{"compound": "YNbO4", "space_group": "P21", "method": "GGA-PBE", "mean separation ⟨d⟩ between niobium and its 7 closest neighbors [Å]": 2.090}
{"compound": "tetragonal copper monoxide (CuO)", "space_group": "P42/mmc, No. 131", "system": "neutral N_{i}, 32-atom cell, Cu-rich", "method": "GGA-PBE", "remark": "doubtful: it includes the strain energy of another functional's geometry", "formation energy [eV]": 2.90}
{"compound": "cubic Mg2ZnPd (110)", "space_group": "Fm-3m, No. 225", "system": "6.9 Å film", "method": "GGA-PBE", "specific surface energy [J/m^2]": 0.88}
{"compound": "WP2", "space_group": "Cmc21", "system": "(010) surface, 5.6 Å film", "method": "DFT-LDA", "remark": "doubtful: it includes the strain energy of another functional's geometry", "specific surface energy [J/m^2]": 1.78}
{"compound": "trigonal MoSiC2", "space_group": "P3m1, No. 156", "system": "P_{C} (site 6 of 6), 4.17% P", "method": "GGA-PBEsol", "cell parameter a [Å]": 3.103, "cell length c [Å]": 16.84, "mean dopant-site bond length (CN = 4) [Å]": 2.200, "ΔV_atom/V_atom [%]": 1.775}
{"compound": "monoclinic dialuminum triselenide (Al2Se3)", "space_group": "Cc, No. 9", "system": "neutral He_{i}, 30-atom cell, Se-rich", "method": "rSCAN", "remark": "doubtful: it includes the strain energy of another functional's geometry", "formation energy [eV]": 0.59}
{"compound": "monoclinic In3GaP2As2 (010)", "space_group": "Cm, No. 8", "system": "4.2 Å film", "method": "PET-OMat-S (machine-learned potential)", "specific surface energy [J/m^2]": 0.42}
{"compound": "LaYAl2O6", "space_group": "R32", "method": "revPBE", "electron effective mass m* [m0]": 1.35}
{"compound": "TaNb3C2S4", "system": "2D sheet", "method": "GGA-PBEsol", "remark": "doubtful", "electron work function [eV]": 5.60}
{"compound": "trigonal Ti3Ta3Ru4Cu2 (10-10)", "space_group": "P-3m1, No. 164", "system": "7.6 Å film", "method": "PET-OMAD-S (machine-learned potential)", "specific surface energy [J/m^2]": 2.31}
{"compound": "tetragonal SrNi2Ge2", "space_group": "I4/mmm, No. 139", "method": "GGA-PBE", "ΔE_f [eV per atom]": -0.50}
{"compound": "triclinic La8O4Se3S5", "space_group": "P1, No. 1", "method": "GGA-PBEsol", "remark": "doubtful", "electron effective mass m* [m0]": 1.40}
{"compound": "cubic Ba2ZrTiO6", "space_group": "Fm-3m, No. 225", "method": "GGA-PBE", "density ρ [g/cm^3]": 6.006, "average nearest-neighbor distance [Å]": 2.202, "cell parameter a [Å]": 8.261, "mean separation ⟨d⟩ between zirconium and its 6 closest neighbors [Å]": 2.123, "mean separation ⟨d⟩ between titanium and its 6 closest neighbors [Å]": 2.008}
{"compound": "rock-salt ScS", "space_group": "Fm-3m", "system": "(110) surface, 9.1 Å film", "method": "CHGNet 0.3.0 (machine-learned potential)", "specific surface energy [J/m^2]": 0.43}
{"compound": "orthorhombic ZrTiNiSi3", "space_group": "Amm2, No. 38", "method": "GGA-PBEsol", "mean atomic volume [A^3/atom]": 14.8}
{"compound": "zinc metagermanate ilmenite", "system": "In_{Ge}, 1 in 8", "method": "PBEsol+D3", "net spin magnetic moment per cell [Bohr magnetons]": 1, "maximum local spin moment [Bohr magnetons]": 0.100}
{"compound": "monoclinic ScAlN2", "space_group": "C2/m, No. 12", "system": "neutral Vac_{Al}, under +1% of biaxial strain in the (11-20) plane ({110} on the underlying cubic axes), 36-atom cell, from the pure elements", "method": "PET-OMat-S (machine-learned potential)", "formation energy [eV]": 7.76}
{"compound": "tetragonal Cs2NiO2", "space_group": "I4/mmm, No. 139", "method": "GGA-PBEsol", "computed maximum bandgap in the neighbourhood of the Fermi energy [eV]": 1.034, "computed occupied-unoccupied gap [eV]": 1.034}
{"compound": "InAlP2", "space_group": "P3m1", "system": "(11-20) surface, 18.0 Å film", "method": "DFT-LDA", "computed minimum direct band gap [eV]": 1.465, "expt.": "In0.5Al0.5P (zincblende random alloy, F-43m): smallest direct gap 2.6 eV (film, low-temperature optical absorption)"}
{"compound": "MgZn5O6", "space_group": "P3m1", "system": "Cl substituting for O (site 2 of 6), 1 in 18", "method": "GGA-PBEsol", "ΔE_sub [eV]": 2.28}
{"compound": "orthorhombic Ag2Cd (001)", "space_group": "Immm, No. 71", "system": "9.0 Å film", "method": "optB88-vdW", "electron work function [eV]": 4.51}
{"compound": "tetragonal GeTiO4 (100)", "space_group": "P-421m, No. 113", "system": "9.1 Å film", "method": "r2SCAN meta-GGA", "average nearest-neighbor distance [Å]": 1.850, "slab thickness between the outermost nuclei [Å]": 8.668, "minimum nearest-neighbour distance [Å]": 1.816}
{"compound": "monoclinic ZrTiCu2", "space_group": "Cm, No. 8", "method": "GGA-PBEsol", "ΔE_f [eV per atom]": -0.08}
{"compound": "MgCdSn2O6", "space_group": "R3", "system": "Ag substituting for Mg, 1 in 4", "method": "GGA-PBE", "cell parameter a [Å]": 5.482, "cell length c [Å]": 14.81, "mean dopant-site bond length (CN = 6) [Å]": 2.313, "ΔV_atom/V_atom [%]": 2.153}